DFT results

Q: What does RPA, on RPBE's structures give for the (10-10) surface of ThNi2Al3 (P6/mmm)?
A: The adsorption energy of H in the RPA is -0.60 eV, the adsorption energy of CO in the RPA is -1.14 eV and the adsorption energy of H less that of CO in the RPA is 0.54 eV.

Task: estimate the r²SCAN+rVV10 result for the LiSiB (331) surface (F$\bar{4}$3m) (remark: may be polar).
Answer: surface energy 1.98 J/m²

Q: What does r²SCAN+U give for a neutral Ni vacancy in MgNi2O3 (Immm)?
A: The change of the net moment by a vacancy is 0.00 μB.

Task: estimate the HSE06 result for double perovskite Ca$_{2}$CrWO$_{6}$ (remark: the magnetic order is undecided).
Answer: largest atomic moment 2.36 μB and magnetisation 0.21 T

Task: estimate the the study of a defect (r²SCAN, against HSE06's band edges) result for Pd on Sc's site in Sc2S3 (Fddd).
Answer: defect's formation energy in mid-gap, under the growth that favours it 1.11 eV and defect's formation energy in mid-gap on its cheapest site, under the growth that favours it 1.11 eV

Task: estimate the r2SCAN result for interstitial F in Hf8C4N (R-3m).
Answer: binding energy of one added F atom 4.15 eV, volume that one added F atom takes up 2.5 Å³ and change of the cell's net moment with one F atom added 0.00 μB

Task: estimate the r²SCAN+rVV10 result for luzonite-type In3GaAs4 (P-43m).
Answer: magnetic moment 0.00 μB per atom

Task: estimate the r2SCAN result for L12 MnPt$_{3}$ (Pm$\bar{3}$m) (elements: metals).
Answer: energy of the cheapest swap of two unlike atoms 1.21 eV

Q: What does HSE06 give for ScNbNi$_{2}$Sn$_{2}$ (I$\bar{4}$2d)?
A: The calculated band gap is 0.76 eV.

Q: What does r2SCAN give for the (115) surface of Th4Pd15Tl (P4/mmm) (slab: large)?
A: The adsorption energy of H by r2SCAN is -0.734 eV.

Task: estimate the r²SCAN+rVV10 result for PbSi$_{3}$Te$_{4}$ (Pm$\bar{3}$m).
Answer: shear modulus 41 GPa and Young's modulus 97 GPa

Q: What does r²SCAN+rVV10 give for CaZnSe$_{2}$ (Pmn2$_{1}$)?
A: The formation energy is -1.45 eV per atom.

Task: estimate the HSE06 result for Cu$_{8}$Ti$_{15}$SbO$_{40}$ (P1).
Answer: largest atomic moment 0.77 μB, magnetisation 0.09 T and lead of parallel spins over the best other order -2 meV per magnetic atom

Task: estimate the r2SCAN result for MgSn$_{2}$O$_{3}$ (Pnma).
Answer: shear modulus 34 GPa and Young's modulus 84 GPa

Q: What does r2SCAN give for L21 YPd$_{2}$In?
A: The shear modulus is 34 GPa and the Young's modulus is 94 GPa.

Task: estimate the HSE06 result for Ge4Te3Se (R3m).
Answer: calculated band gap 0.48 eV

Task: estimate the r2SCAN result for SiAs (P6$_{3}$/mmc).
Answer: formation energy -0.11 eV per atom

Task: estimate the r2SCAN result for Bi7MnV8O32 (P1).
Answer: volume 13.3 Å³ per atom

Task: estimate the r2SCAN result for Ti$_{4}$As$_{3}$ (I$\bar{4}$3d).
Answer: formation energy -0.99 eV per atom

Q: What does HSE06, of the electrons alone, at long wavelengths give for zircon-type YVO$_{4}$?
A: The birefringence is 0.179 and the refractive index is 1.935.
As measured, YVO4 (I41/amd) has a size of the birefringence of 0.2268 (single crystal, at 589 nm, positive uniaxial) and a refractive index of 1.97 (at 800 nm).

Q: What does r²SCAN+rVV10 give for the (100) surface of TaNi3 (Pmmn) (no spin)?
A: The work function is 4.99 eV.

Task: estimate the r²SCAN+rVV10 result for the (0001) surface of La6UO12 (R-3).
Answer: ionization energy 5.48 eV

Task: estimate the HSE06 result for NaInTe$_{2}$ (Ibam).
Answer: volume 32.1 Å³ per atom
Experimentally, NaInTe2 (I4/mcm) has a volume of 31.53 Å³/atom (diffraction).

Task: estimate the r²SCAN+rVV10 result for ZnAl$_{2}$O$_{4}$ spinel (Fd$\bar{3}$m).
Answer: shear modulus 110 GPa and Young's modulus 282 GPa
As measured, it has a shear modulus of 95.1 GPa (gahnite, Voigt-Reuss-Hill average, Brillouin scattering) and a Young's modulus of 242 GPa (spinel, ceramic, fully dense).

Q: What does r2SCAN give for TiMnBe$_{4}$ (F$\bar{4}$3m)?
A: The volume is 9.8 Å³ per atom.

Q: What does HSE06 give for Ag$_{2}$SiP$_{2}$ (I$\bar{4}$2d)?
A: The calculated least direct gap is 0.70 eV, the calculated band gap with spin-orbit coupling is 0.70 eV, the density is 5.52 g/cm³ and the energy above competing phases is -33 meV/atom.

Q: What does r2SCAN give for the (01$\bar{1}$) surface plane of Ag$_{9}$Si$_{2}$O$_{8}$(NO$_{3}$) (P1) (remark: may be polar)?
A: The surface energy is 0.48 J/m².

Task: estimate the r2SCAN result for CuIn2PS2 (Cm).
Answer: electron effective mass 0.10 electron masses

Q: What does HSE06 give for LiGe$_{3}$AsTe$_{5}$ (R3m)?
A: The calculated band gap is 0.87 eV.

Q: What does HSE06 give for Ag2HgSiSe4 (I-4)?
A: The calculated band gap is 1.29 eV.

Task: estimate the r²SCAN, against HSE06's band edges result for fluorine in an interstitial position in Ca$_{2}$Al$_{2}$Sn$_{2}$O$_{9}$ (Pbcn).
Answer: defect's deepest level, from the nearer band edge 2.27 eV and defect's acceptor level, above the valence-band top 2.57 eV

Q: What does r²SCAN+U ΔSCF, scaled to measurement give for Sr$_{2}$AlO$_{3}$F (P4/nmm)?
A: The estimated energy of Ce³⁺'s lowest 4f-5d absorption is 3.58 eV.